Computed values

## orthorhombic AuNiCd2Pb2 (F222, #22)
PBE results
remark: doubtful
density of electronic states g(E) within roughly 0.2 eV on either side of the Fermi level: 0.538 states/eV per atom

## orthorhombic ordered Ge0.5Si0.5O2 (Pmn21, #31), +0.8% biaxial strain in the (001) plane
rigid-ion Morse (force field) results
atomic volume: 9 A^3/atom

## BaSrPb2O6 (Imm2)
r2SCAN results
calculated band-gap energy: 0.5 eV

## MoSSe, sheet, -1% biaxial strain in its plane
PBE results
remark: doubtful
EA: 3.5 eV

## Al2GaAs3 (I-4m2), +1% biaxial strain in the (110) plane
LDA results
remark: doubtful
electron band mass: 0.09 m₀

## LuGa2AlO6 (R3)
PBE results
elastic stiffness c13: 94.92 GPa
elastic stiffness c33: 262.2 GPa
elastic stiffness c44: 73.38 GPa
Poisson's ratio νH in the Hill approximation: 0.301
isotropic aggregate VP: 6.397 km/s
transverse acoustic velocity vT in polycrystalline form: 3.411 km/s

## monoclinic ordered Zr0.5Ti0.5V2Si6 (P2, #3)
PBE results
remark: doubtful: it includes the strain energy of another functional's geometry
E_f: -0.5 eV per atom

## orthorhombic ordered NiGe0.5Si0.5 (Pmn21, #31), -1% biaxial strain in the (010) plane
PBEsol results
density of electronic states g(E) within roughly 0.2 eV on either side of the Fermi level: 0.258 states/eV per atom
strain energy: 2.147 meV/atom
mean in-plane stress σ∥ (positive = tensile): -2.506 GPa

## triclinic LiMn8O16 (P1, #1)
PBE+U results
atomic volume: 11 A^3/atom

## cubic CoAl3 (Pm-3m, #221), -1.2% uniaxial strain along [111]
EAM (force field) results
minimum optical phonon frequency ω_min at the Γ point (imaginary modes negative): -25.82 cm^-1

## orthorhombic Al3B5N8 (Pmm2, #25), at 4.5 GPa
PBE0@PBE results
calculated band-gap energy: 5.0 eV

## orthorhombic PtHgPb (Imma, #74)
LDA results
crystallographic density Dx: 15.66 g/cc
average distance from each atom to its closest neighbor: 2.799 Å
cell parameter a: 5.585 Å
unit cell dimension b: 6.459 Å
length of lattice vector c: 7.088 Å
⟨d⟩ from the Hg site to its 4 NNs: 2.774 Å

## beta-Si3N4, +3.6% uniaxial strain along [11-20], other dimensions held
RPBE results
calculated minimum direct band gap: 4.559 eV
experiment: unstrained Si3N4 (c (cubic), Fd-3m): band gap 4.8 eV

## rhombohedral ordered Cd0.5Zn0.5O (R3m, #160), +1% biaxial strain in the (0001) plane, other dimensions held
PBEsol+U results
remark: doubtful: the gap is so narrow that the bands may be crossed or inverted
calculated minimum direct band gap: 0.085 eV

## rhombohedral PbHgTe2 (R-3m, #166), at 3 GPa
vdW-DF-cx results
density of electronic states g(E) within roughly 0.2 eV on either side of the Fermi level: 0.302 states/eV per atom
mean Fermi velocity ⟨vF⟩: 6.753 10⁵ m/s

## 2H-MoTe2 (P63/mmc), at 0.5 GPa
LDA results
remark: without LO-TO splitting
highest-frequency Γ mode without LO–TO splitting: 293 cm^-1
experiment: MoTe2 (P63/mmc) at ambient pressure: highest zone-centre phonon 290 cm⁻¹ (micro-Raman)

## cubic CaSO4 (F-43m, #216), +2% uniaxial strain along [111]
RPBE results
remark: doubtful
mh* (harmonic average over directions): 4.253 m₀

## FeS (P63/mmc)
LDA results
density of electronic states g(E) within roughly 0.2 eV on either side of the Fermi level: 1.080 states/eV per atom
mean Fermi velocity ⟨vF⟩: 2.490 10⁵ m/s

## tetragonal Co3Ni2Si10 (I4/mmm, #139)
r2SCAN results
density of electronic states g(E) within roughly 0.4 eV on either side of the Fermi level: 0.199 states/eV per atom

## tetragonal ordered Cd0.5Hg0.5S (P-4m2, #115), -1% uniaxial strain along [110]
PBE0@PBE results
calculated minimum direct band gap: 1.846 eV

## orthorhombic ordered Ge0.25Sn0.75O2 (Cmmm, #65)
HSE06@PBE results
calculated minimum direct band gap: 2.301 eV

## SnSi3O8 (C2/m), +1% biaxial strain in the (100) plane, other dimensions held
GLLB-SC results
electron band mass: 0.41 m₀

## NiPd (R-3m)
PET-OMat-S (machine-learned potential) results
atomic volume: 13 A^3/atom

## SnGe2Si3N8 (C2), -1.6% biaxial strain in the (001) plane
r2SCAN results
cell parameter a: 9.327 Å
unit cell dimension b: 6.680 Å
length of lattice vector c: 6.610 Å
crystallographic density Dx: 5.084 g/cc
average distance from each atom to its closest neighbor: 1.756 Å
shortest Sn nearest-neighbour distance: 1.964 Å

## trigonal In2GaP3 (P3m1, #156)
PBEsol results
atomic volume: 24 A^3/atom

## SiGe (P63mc), on the lattice of SiSn
MACE-MPA-0 (machine-learned potential) results
compression modulus: 26 GPa

## tetragonal TaZr2N3 (I4/mmm, #139), +1.5% uniaxial strain along [100]
PBEsol results
density of electronic states g(E) within roughly 0.2 eV on either side of the Fermi level: 0.357 states/eV per atom
uniaxial normal stress (compression negative): 4.134 GPa

## monoclinic MnPTe3 (C2, #5)
r²SCAN0 results
calculated band-gap energy: 0.0 eV

## monoclinic Cu3PS4 (Pm, #6), +0.8% biaxial strain in the (001) plane
r2SCAN results
first-shell Cu bond distance (max.): 2.362 Å
perpendicular strain ε⊥ along the (001) normal: -0.671 %

## β-BiI (C2/m, #12), +2.4% biaxial strain in the (100) plane
PBE+D3(BJ) results
electron band mass: 0.13 m₀
experiment: BiI (C2/m): electron mass 0.15 m_e (2.6e+18 carriers per cm³, in the basal plane, Shubnikov-de Haas cyclotron mass)

## hexagonal HfN (P63/mmc, #194), at 5 GPa
PBEsol results
remark: doubtful
mean Fermi velocity ⟨vF⟩: 5.149 10⁵ m/s

## monoclinic TiV3O8 (P2/m, #10), at 5 GPa
r2SCAN results
cell parameter a: 4.523 Å
unit cell dimension b: 2.854 Å
length of lattice vector c: 9.082 Å
crystallographic density Dx: 4.655 g/cc
average distance from each atom to its closest neighbor: 1.897 Å
shortest O nearest-neighbour distance: 1.867 Å